crystal; space group; case; theory; remark; result; measured
monoclinic indium monoselenide; -; -; PET-MAD-S 1.6+D3(BJ) (machine-learned potential); -; mean atomic volume 27 Å3/atom; -
Li2N2S3O3; C2; +2% uniaxial strain along [100], other dimensions held; DFT (r2SCAN); -; "E_strain 0.718 meV/atom; σ (uniaxial, tension positive) 0.733 GPa"; -
ZrNbF6; Fm-3m; -; PW91; -; density of states N(E) averaged over approximately EF ± 0.2 eV 1.002 states/eV per atom; -
ZrSSe; P3m1; -; PBE+D3(BJ); -; mean atomic volume 23 Å3/atom; -
PtNi7Ge7Si; Cm; -; DFT (PBEsol); -; mean atomic volume 13 Å3/atom; -
Zr2W3Ti3Si8; Pmm2; +1% uniaxial strain along [001]; DFT (PBE); -; "cell parameter a 3.127 angstrom; lattice parameter b 8.047 angstrom; c-axis length 10.10 angstrom; mass per unit volume 7.206 g/cc; mean distance to the closest neighbouring atom 2.622 angstrom; minimum distance from Si to its nearest neighbors 2.593 angstrom"; -
tetragonal barium titanate; P4mm; +1.5% biaxial strain in the (100) plane; rigid-ion Morse (force field); doubtful; "E_strain 3.575 meV/atom; mean biaxial stress (tension positive) 2.920 GPa"; -
WC-type molybdenum phosphide; -; -; DFT (r2SCAN); -; mean atomic volume 14 Å3/atom; volume 14.35 Å³/atom (diffraction)
TaWCo6; P-6m2; +1% biaxial strain in the (10-10) plane; DFT (PBE); -; mean atomic volume 12 Å3/atom; -
Y2ReO5; P4/n; -; hybrid DFT (HSE06); -; computed band gap 2.0 eV; -
CoPt3Ge4; Pm; -; DFT (PBE); -; enthalpy of formation -0.4 eV/atom; -
AlSb; F-43m; -; GW (G0W0 from PBE); -; computed band gap 1.7 eV; band gap 1.62 eV (cubic, 298 K)